Simulation summary

r2SCAN meta-GGA gives Mg1 S1 Se2 Zn2 (Imm2) an ε(0) of 8.3.

r2SCAN meta-GGA predicts that Ba1 Ni2 Si2 (C2/m) has a crystal density of 5.232 g cm⁻³, a mean distance to the closest neighbouring atom of 2.464 angstrom, a unit-cell parameter a of 5.317 angstrom, a lattice constant b of 6.455 angstrom, a lattice constant c of 6.127 angstrom and a conventional unit cell angle β of 110.2 °.

HSE06 hybrid DFT predicts that Pb3 Pt4 Si1 Ti4 (Amm2) (constrained to the Ti4Pt4Ge3Si lattice) has a computed Eg of 1.08 eV.

DFT-LDA gives Ga2 Te3 (Cc) a ΔHf of -0.27 eV per atom. As measured, Ga2 Te3 (F-43m) has a formation enthalpy of -0.4125 eV/atom (298 K, calorimetry).

PET-OMat-S (machine-learned potential) gives Ag2 Ca1 Ge1 S4 (I222) a lowest optical-branch frequency at the BZ center (negative for an imaginary mode) of 28.65 cm^-1.

Stillinger-Weber (force field) predicts that ordered CdS0.75Te0.25 (P3m1) has a bulk modulus B of 56 GPa.

HSE06 hybrid DFT predicts that Al1 Ge1 Sc2 Si1 (Imm2) has a mean density of states in a window of roughly ±0.2 eV centred on EF of 0.400 states/eV per atom, a G_Hill of 58.92 GPa, a polycrystalline Young's modulus (Hill) of 147.6 GPa, a Poisson's ratio (Voigt–Reuss–Hill average) of 0.253, a longitudinal wave velocity of the polycrystalline aggregate of 6.653 km/s and a polycrystalline shear wave velocity of 3.828 km/s.

HSE06+D3 gives Xe (P6_3/mmc) a unit-cell parameter a of 4.675 angstrom, a lattice constant c of 7.642 angstrom, a crystal density of 3.015 g cm⁻³, a mean distance to the closest neighbouring atom of 4.675 angstrom, a min. Xe–1NN distance of 4.675 angstrom and a longest Xe bond length in the first coordination shell of 4.678 angstrom. Experiment gives Xe (P63/mmc) a = 4.34 Å (film, 26 K). Experiment gives Xe (solid, Fm-3m) a density of 3.6 g/cm³.

PET-OMAD-S (machine-learned potential) predicts that Al1 Br6 Rb1 Zn1 (P312) has a ΔHf of -1.28 eV per atom.

r2SCAN meta-GGA gives K2O (Pnma) a crystal density of 2.638 g cm⁻³, a mean distance to the closest neighbouring atom of 2.663 angstrom, a unit-cell parameter a of 6.818 angstrom, a lattice constant b of 4.291 angstrom, a lattice constant c of 8.108 angstrom and a mean first-shell distance ⟨R⟩ for the K site of 2.726 angstrom. When K2O (cubic, Fm-3m) is measured, the density is 2.32 g/cm³ (293 K, listed as specific gravity).

DFT-LDA predicts that Al6 Ga1 P7 (R3m) has a me* of 0.32 mₑ.

DD-r2SCANH predicts that ordered Ga0.5Al0.5Te0.5S0.5 (P3m1) has a computed Eg of 1.89 eV.

GGA-PBEsol gives Ni1 Rh1 Y2 (P4/mmm) a lowest optical-branch frequency at the BZ center (negative for an imaginary mode) of 87.95 cm^-1.

HSE06 hybrid DFT predicts that Mg2CoPtSb2 (P-4m2) (remark: doubtful) has an alloy formation enthalpy from the F-43m parent compounds MgCoSb and MgPtSb of -9.630 meV/atom.

DFT-LDA predicts that RhAsTe (P213) (remark: without LO-TO splitting) has an ω_max(Γ) of 253 cm^-1.

HSE03 gives SrMgAg2Zn2 (P-3m1) a mean atomic volume of 22.5 Å³/atom.

BLYP gives Ir5 Pt1 (Cmmm) (+2% isotropic strain within the (001) plane) a computed Eg of 0.00 eV.

vdW-DF-cx gives Ba1 Hf1 N2 (P4/nmm) a computed Eg of 1.29 eV. In experiments on it, the band gap is 2.17 eV (polycrystal, optical absorption edge).

optB86b-vdW gives Pt1 S3 Sn2 Te3 (P3m1) a mean atomic volume of 24.9 Å³/atom.

GGA-PBEsol gives HfTiSi (I4/mmm) a lowest optical-branch frequency at the BZ center (negative for an imaginary mode) of 105.9 cm^-1, a phonon-limited basal-plane resistivity at 300 K of 31.80 uOhm cm, a phonon resistivity ρph parallel to c at T = 300 K of 32.47 uOhm cm, a λe-ph of 0.508 and a mean free path of electrons at 300 K of 3.783 nm.

r2SCAN meta-GGA gives PbSi3CGe3 (Amm2) (+2.25% biaxial strain in the (010) plane) a mean atomic volume of 19.8 Å³/atom.

r2SCAN meta-GGA gives Cs2SnCl3Br (I4mm) a mean atomic volume of 39.3 Å³/atom.

GGA-PBEsol gives C3 N3 Nb5 Ta1 (P3m1) a lowest optical-branch frequency at the BZ center (negative for an imaginary mode) of 70.81 cm^-1, a phonon-limited basal-plane resistivity at 300 K of 24.15 uOhm cm, a phonon resistivity ρph parallel to c at T = 300 K of 19.76 uOhm cm, a λe-ph of 0.531 and a mean free path of electrons at 300 K of 5.405 nm.

r2SCAN meta-GGA gives K7 O6 Ta1 (R3) a me* of 0.60 mₑ.